First-principles data

AgCu$_3$Al$_2$ (P3m1) by DFT-PBEsol -> V/N 14 Å3/atom
silicon monoselenide (P$\bar{1}$) by DFT (LDA) -> V/N 25 Å3/atom
SrHfV$_2$O$_8$ (C2/m), uniaxial [001] strain of -0.75% by DFT-PBEsol -> V/N 15 Å3/atom
AgCu$_2$SbTe$_4$ (I$\bar{4}$2m) by MACE-MPA-0 (machine-learned potential) -> V/N 30 Å3/atom
Nb$_2$Ag (I4/mmm) by PET-OMAD-S (machine-learned potential) -> V/N 17 Å3/atom
CaPdF$_5$ (C2/c) by r²SCAN+SOC -> V/N 15 Å3/atom
beryllia (Pm$\bar{3}$n) by DFT-PBEsol -> V/N 8 Å3/atom; vs measured: BeO (P63mc): volume 6.90 Å³/atom (diffraction)
Rb$_4$AuICl$_2$ (P2/m) by r²SCAN+SOC -> V/N 41 Å3/atom
SrAgPO$_4$ (Cmcm) by hybrid DFT (HSE06) -> V/N 14 Å3/atom
barium aluminum silicate (P$\bar{3}$) by DFT (r2SCAN) -> V/N 15 Å3/atom; vs measured: BaAl2Si2O8 (P21/c): volume 14.35 Å³/atom (diffraction)
GaAlBAs$_3$ (P3m1), under 10 GPa pressure by DFT (r2SCAN) -> V/N 18 Å3/atom
HfSn$_3$S$_8$ (P2) by DFT (r2SCAN) -> V/N 22 Å3/atom
Pt$_2$PdGe (Fmmm) by PET-OMat-S (machine-learned potential) -> V/N 15 Å3/atom
Hf2TaW2N5 (P3m1) by MACE-MPA-0 (machine-learned potential) -> V/N 11 Å3/atom
ZrTiW (Imma) by DFT-PBEsol -> V/N 18 Å3/atom
ordered Hf$_{0.5}$Zr$_{0.5}$Sb$_{0.5}$P$_{0.5}$ (R3m) by DFT (r2SCAN) -> V/N 21 Å3/atom
PbCdSn2Sb4 (I-4), -0.8% biaxial strain in the (001) plane by DFT-PBEsol -> V/N 37 Å3/atom
NaAgS (P4/nmm) by DFT (r2SCAN) -> V/N 20 Å3/atom
CdZnGeO$_4$ (Pmc2$_1$) by hybrid DFT (HSE06) (remark: doubtful: it relaxed to a cell whose proportions differ from the given one's by over 8%) -> V/N 13 Å3/atom
ordered Mg$_{0.25}$Cd$_{0.25}$Hg$_{0.25}$Zn$_{0.25}$S (Pm) by DFT (r2SCAN) -> V/N 23 Å3/atom
indium gallium zinc oxide (R3m), -3% (11$\bar{2}$0) biaxial strain by DFT-PBEsol -> V/N 11 Å3/atom
LaBiAl2O6 (Imm2), +3% uniaxial strain along [100] by SevenNet-0 (machine-learned potential) -> V/N 11 Å3/atom
K$_3$Ag$_3$AsP (R3m) by DFT-PBEsol -> V/N 26 Å3/atom
CaAgCuSi$_2$ (I$\bar{4}$m2) by PET-MAD-S 1.6 (machine-learned potential) -> V/N 18 Å3/atom